First-principles data

[r²SCAN] LaLiGe2 (001) surface (space group Pnma), film thickness 5.4 Å: average nearest-neighbour interatomic distance = 2.695 Å, slab thickness d between the centres of the outermost atoms = 3.880 Å, minimum nearest-neighbour distance = 2.578 Å
[r2SCAN+rVV10] Sn4TiS7Se3 (space group P3m1), P_Se (site 1 of 3), x_P = 16.7% (remark: doubtful): total spin moment per cell = 0.102 μ_B, maximum local spin moment = 0.038 μ_B
[r²SCAN] SnGe3 (space group P3m1), neutral Sn_Ge (site 5 of 6), periodic cell with 32 atoms: density of states within about 0.4 eV of the Fermi energy = 0.155 states/eV per atom
[HSE] BaSi2 (space group P6/mmm), Cs substituting for Ba, 12.5% Cs: density of states within about 0.4 eV of the Fermi energy = 0.420 states/eV per atom
[HSE] Al2InPSb2 (11-20) surface (space group P3m1), film thickness 6.4 Å: EA = 4.60 eV
[BEEF-vdW] CsAuH3 (space group I4/mmm) (remark: doubtful: it includes the strain energy of another functional's geometry): formation energy from the elements = -0.16 eV per atom
[MEAM (force field)] Pt4V (space group I4/m): Hill-averaged shear modulus G_H = 102.6 GPa, polycrystalline Young's modulus (Hill) = 274.1 GPa, C11 = 398.8 GPa, C12 = 217.2 GPa, C13 = 230.4 GPa, C33 = 363.6 GPa
[GGA-PBEsol] Nb2F5 (space group Im-3m), neutral Va_Nb, 42-atom host supercell, Nb-rich regime: E_form = 3.89 eV
[DFT-LDA] NiRh4Ir4 (110) surface (space group I4/mmm), film thickness 11.3 Å (remark: doubtful: it includes the strain energy of another functional's geometry): specific surface energy = 3.35 J m⁻²
[r2SCAN+SOC] Nb5Si3 (space group Fmmm), Ge_Si (9-fold site), 1/12 substitution: density of states within about 0.4 eV of the Fermi energy = 0.392 states/eV per atom
[GGA-PBEsol] Pd6SnTe2 (space group P-62m), (10-10) surface, 12.9 Å film: specific surface energy = 0.85 J m⁻²
[r²SCAN] AlAuS2 (101) surface (space group P42/m), film thickness 16.7 Å: IP = 6.50 eV
[HSE] Ni8Nb, slab cut parallel to the (100) plane, ~11 Å thick ({110} of the parent cubic lattice), outermost Ni replaced by Cu: net spin moment = 0.28 μB per atom
[r²SCAN] Ag2HPS4 (space group P1): B_0 = 28 GPa
[r2SCAN0] Mg2PN3 (space group Cmc21), In substituting for Mg, 1 in 16: computed width of the largest electronic gap close to E_F = 2.893 eV, computed E_LUMO − E_HOMO = 2.008 eV, total spin moment per cell = 1 μ_B, maximum local spin moment = 0.167 μ_B; vs lab value: undoped Mg2PN3 (Cmc21): band gap 5.0 eV (powder, diffuse reflectance)
[PBEsol+DMFT] AlCoMn (space group P4/nmm): long-time d-shell moment in the paramagnet (maximum over sites) = 0.695 μ_B, largest instantaneous d-shell moment m_inst = 2.013 μ_B, quasiparticle mass renormalisation = 2.174